Calculated properties

W4S5Se3 (Pm), +0.5% biaxial strain in the (001) plane / HSE06@PBE / computed direct band gap 1.599 eV
SnSSe, sheet, -1.2% uniaxial strain along a shortest lattice vector / DFT-r2SCAN / computed direct band gap 1.743 eV
2H delafossite CuGaO<sub>2</sub>, biaxial ε<sub>∥</sub> = +1.6%, (0001) plane / DFT-PBE / computed direct band gap 1.355 eV [measured: unstrained CuGaO2 (Pna21): band gap 1.47 eV (powder, diffuse reflectance absorption edge)]
cubic perovskite BaTiO<sub>3</sub> / PBE0 / computed direct band gap 3.942 eV [measured: band gap 3.41 eV (thermal gap from high-temperature equilibrium conductivity (above 600 C), conductivity minimum vs PO2)]
ScGe<sub>2</sub>SbTe<sub>5</sub> (P3m1, No. 156), (0001) plane strained biaxially by +1%, remaining dimensions unchanged / DFT (LDA) / computed direct band gap 0.456 eV
KScTi<sub>2</sub>O<sub>6</sub> (I-42m, No. 121) / PBE0 / computed direct band gap 4.253 eV
PbGa<sub>2</sub>O<sub>4</sub> (Cc, No. 9), biaxial ε<sub>∥</sub> = +1.5%, (001) plane / PBE0@PBE / computed direct band gap 5.639 eV
cubic BaCl<sub>2</sub> (Fm-3m, No. 225) / GW (G₀W₀@PBE) / computed direct band gap 7.968 eV
ordered In<sub>0.5</sub>Ga<sub>0.5</sub>S, ultrathin sheet / DFT-PBEsol / computed direct band gap 2.124 eV
ScNbO<sub>4</sub> (P-4m2, No. 115), at a pressure of 4 GPa / GLLB-SC / computed direct band gap 4.235 eV [measured: ScNbO4 (monoclinic wolframite-type, P2/c) at ambient pressure: band gap 4.8 eV (powder, UV-vis diffuse reflectance)]
Al<sub>3</sub>As<sub>2</sub>Sb (Cm, No. 8), biaxial ε<sub>∥</sub> = +3%, (001) plane / HSE06@PBE / computed direct band gap 1.840 eV
Y2GaAlAs4 (Cm) / DFT-r2SCAN / computed direct band gap 1.020 eV